NiPdF6 [R-3] | mBEEF | net magnetization 0.25 Bohr magnetons per atom [observed: saturation moment per atom 0.177 μB (LiSbF6 type, 4.2 K, magnetization vs 1/H)]
Ni3Al2As [R-3m] | DFT-r2SCAN | mean atomic volume 12.5 Å^3/atom
Pt3NiSi8 [Pm-3m] | MACE-MPA-0 (machine-learned potential) (remark: without LO-TO splitting) | highest phonon wavenumber at q = 0 (without LO–TO splitting) 312 cm⁻¹
delafossite silver indium oxide [R-3m], +2% uniaxial strain along [11-20] | SOGGA (remark: without LO-TO splitting) | highest phonon wavenumber at q = 0 (without LO–TO splitting) 601 cm⁻¹ [observed: unstrained AgInO2 (3-layer polytype, R-3m): highest zone-centre phonon 614 cm⁻¹ (powder, Raman)]
Sc2S2Se [Immm] | PET-MAD-S 1.6 (machine-learned potential) | G_Hill 38.52 GPa | Hill Young's modulus EH 94.07 GPa | Poisson's ratio from the Hill-averaged bulk and shear moduli 0.221 | polycrystalline P-wave velocity 5.641 km/s | polycrystalline transverse sound velocity 3.376 km/s | θD^el 391.6 K
Mo2Ta3Nb4 [P-3m1] | DFT (LDA) (remark: doubtful) | density of states within about 0.2 eV of the Fermi energy 1.036 states/eV per atom
Ag3Zr2Ge [Pmm2] | DFT-HSE06 | computed electronic band gap 0.00 eV
BaSr3O4 [Pm-3m] | WC | computed direct gap Eg,dir 2.371 eV
bismuth niobate [C2/c], -1% biaxial strain in the (001) plane | MACE-MPA-0 (machine-learned potential) (remark: without LO-TO splitting) | highest phonon wavenumber at q = 0 (without LO–TO splitting) 713 cm⁻¹ [observed: unstrained BiNbO4 (Pnna): highest zone-centre phonon 894 cm⁻¹ (powder, Raman scattering at room temperature)]
LiSc2O3H [Immm] | DFT-PBEsol | formation enthalpy -2.51 eV atom⁻¹
SnAg2GeAs2 [P1] | MACE-MPA-0 (machine-learned potential) | formation enthalpy 0.12 eV atom⁻¹
NiPdGe [P4/nmm], -1% uniaxial strain along [001] | DFT-HSE06 | mean atomic volume 13.3 Å^3/atom
layered hexagonal MoMgN2, +4.5% biaxial strain in the (10-10) plane | r²SCAN+D3(BJ) | mean atomic volume 10.2 Å^3/atom [observed: unstrained MoMgN2 (P63/mmc): volume 9.68 Å³/atom (298 K, diffraction)]
IrNiSi2 [Pmn21] | DFT-r2SCAN | mean atomic volume 13.2 Å^3/atom
BaCaS4 [P2/c] | MACE-MPA-0 (machine-learned potential) | mean atomic volume 27.0 Å^3/atom
wurtzite BeSe [P63mc] | rev-vdW-DF2 | softest optical mode frequency at q = 0 (negative if unstable) 95.24 cm⁻¹ | average lattice thermal conductivity at 300 K 83.10 W m⁻¹ K⁻¹ | κ_lat ⊥ c at 300 K 84.16 W m⁻¹ K⁻¹ | c-axis phonon thermal conductivity κph at T = 300 K 80.99 W m⁻¹ K⁻¹ | average lattice thermal conductivity of the isotopically pure crystal at 300 K 189.2 W m⁻¹ K⁻¹